rock-salt SrTe, under biaxial strain of -1.6% in the (001) plane by DFT-PBEsol => V/N 35.1 Å^3/atom
NbW3 [Ama2, #40] by DFT-PBE => V/N 16.8 Å^3/atom
Pb2ZrTiO6 [P4mm], at 2.5 GPa by DFT-PBEsol => ΔH relative to P4/mmm -32.47 meV/atom
R-phase BiFeO3, under biaxial strain of +2.4% in the (0001) plane by DFT-PBEsol (remark: doubtful) => theoretical VBM–CBM gap 0.99 eV
Cs2Na2Sb2O5 [Cm, #8], under biaxial strain of -1% in the (010) plane by DFT-PBE => longest O–X distance (X = first-shell neighbor) 2.099 angstrom, relative change in the (010) interplanar spacing 0.317 %
Ge11Si [Cm, #8] by PET-OMat-S (machine-learned potential) (remark: without LO-TO splitting) => highest phonon wavenumber at q = 0 (without LO–TO splitting) 367 1/cm
Fe6PtGe [P4/mmm, #123], uniaxially strained by -2.4% along [001] by DFT-PBE => V/N 12.4 Å^3/atom
WRu [Fd-3m, #227] by DFT-PBEsol => near-Fermi-level density of states (DOS, window half-width ≈ 0.4 eV) 0.796 states/eV per atom, energy relative to the R-3m ordering -10.99 meV/atom
ordered InAs0.5Sb0.5 [P-4m2, #115] by PET-OMAD-S+D3(BJ) (machine-learned potential) => ΔE_f -0.04 eV per atom
ordered W0.5Mo0.5O3 [P2_1, #4], under biaxial strain of -3% in the (001) plane, other dimensions fixed by DFT-PBEsol => strain energy per atom 15.08 meV/atom, average in-plane stress (σ_xx + σ_yy)/2 (tensile > 0) -6.099 GPa
ordered Hf0.5Ti0.5O2 [C2/m, #12], uniaxially strained by +3% along [010] by DFT-PBEsol => cell parameter a 10.67 angstrom, lattice constant b 4.036 angstrom, c 7.670 angstrom, mass density 6.246 g/cc, average nearest-neighbour interatomic distance 1.940 angstrom, d_min(Ti–first shell) 1.864 angstrom; vs experiment: unstrained Hf0.5Ti0.5O2 (Pbcn): density = 7.21 g/cm³
SiC [Amm2, #38], under biaxial strain of +1% in the (001) plane by DFT-PBEsol => theoretical VBM–CBM gap 0.21 eV; vs experiment: unstrained SiC (2H, P63mc): band gap = 3.3 eV
MgMn2Se3 [Cmcm], -1.5% biaxial strain in the (001) plane by DFT-PBE => V/N 19.5 Å^3/atom
PbZn5Se3Te3 [P3m1, #156] by HSEsol (remark: doubtful: the gap is so narrow that the bands may be crossed or inverted) => theoretical smallest direct gap 0.677 eV
ordered Mg0.25Hg0.75Se0.5Te0.5 [P3m1, #156] by PET-OMat-S (machine-learned potential) => lowest optical phonon frequency at Γ (imaginary shown as negative) 12.60 1/cm
InGa5N6 [Cm, #8], under biaxial strain of -1% in the (001) plane by HSE06@PBE => theoretical smallest direct gap 2.265 eV
LiPd2Sn [Fm-3m, #225] by DFT-r2SCAN => V/N 15.7 Å^3/atom; vs experiment: volume = 15.36 Å³/atom (diffraction)
Cd2TiSnO6 [R3, #146], under biaxial strain of +1% in the (0001) plane by DFT-PBEsol => cell parameter a 5.434 angstrom, c 14.73 angstrom, mass density 6.447 g/cc, average nearest-neighbour interatomic distance 2.033 angstrom, d_min(Ti–first shell) 1.916 angstrom, longest Ti–X distance (X = first-shell neighbor) 2.078 angstrom
Cr2MnP3 [P-3m1, #164] by DFT-PBEsol (remark: doubtful) => ΔE_f -0.59 eV per atom
cubic Ag2O [Pn-3m] by CHGNet 0.3.0 (machine-learned potential) => single-crystal elastic constant C11 51.92 GPa, single-crystal elastic constant C12 53.39 GPa, single-crystal elastic constant C44 -3.39 GPa
Bi4Si3O12 [I-43d], -0.8% uniaxial strain along [001] by DFT-PBEsol => V/N 14.2 Å^3/atom; vs experiment: unstrained Bi4Si3O12 (I-43d): volume = 14.32 Å³/atom (diffraction)
stishovite (SiO2) [P42/mnm], -3.6% uniaxial strain along [110] by HSE06@PBE => theoretical VBM–CBM gap 7.78 eV; vs experiment: unstrained SiO2 (P42/mnm): optical gap = 8.75 eV (single crystal, 290 K, optical absorption threshold)
Lu4AlNbO10 [Cc, #9], under biaxial strain of -3.6% in the (100) plane, other dimensions fixed by DFT-PBE (remark: doubtful) => m_h* (harmonic average over directions) 3.112 m_0
ordered MnHf0.5Ti0.5O3 [R3, #146] by DFT (LDA) => cell parameter a 5.126 angstrom, c 13.96 angstrom, mass density 6.779 g/cc, average nearest-neighbour interatomic distance 1.970 angstrom
tetragonal BaTiO3 by DFT-PBE => V/N 13.4 Å^3/atom; vs experiment: volume = 12.86 Å³/atom (diffraction)
ordered NdAl0.5Ga0.5O3 [R-3, #148], under biaxial strain of +3% in the (0001) plane by PW91 => magnetic moment per atom 0.60 μ_B/atom
CoNiSn2 [Pnnm, #58] by r2SCAN+rVV10 => theoretical VBM–CBM gap 0.00 eV
Th2CoN3 [Immm, #71] by DFT-r2SCAN => V/N 14.1 Å^3/atom
LaCu2AlO4 [C2/m, #12], at 10 gigapascals by DFT-PBEsol (remark: doubtful) => m_h* (harmonic average over directions) 2.370 m_0
ordered In0.4Ga0.2Al0.4P [Cm, #8] by PET-OMAD-S (machine-learned potential) => ΔE_f -0.38 eV per atom
AgBiO2 [R-3m], +1% biaxial strain in the (0001) plane by DFT-PBE => V/N 19.2 Å^3/atom
ordered Ga0.5Al1.5O3 [R3, #146], cell parameters taken from ScAl3O6 by DFT-r2SCAN => m_h* (harmonic average over directions) 1.871 m_0